Computed values

Q: What does optPBE-vdW give for Ti₆NbAl₅ [Cmmm, orthorhombic]?
A: The average volume per atom is 16.5 Å3/atom.

Experiment gives TiCo2Sn (Fm-3m) a volume of 14.02 Å³/atom (diffraction).
Q: What does GGA-PBEsol give for Heusler TiCo2Sn [Fm-3m]?
A: The average volume per atom is 13.5 Å3/atom.

Task: estimate the r²SCAN result for AsAl₃N₂P₂ [P3m1, trigonal].
Answer: average volume per atom 15.9 Å3/atom

Task: estimate the r²SCAN result for CoAgCuAl [Pmmm, orthorhombic] (remark: doubtful: a missing or small moment may come from starting with too little spin, or none).
Answer: average volume per atom 13.0 Å3/atom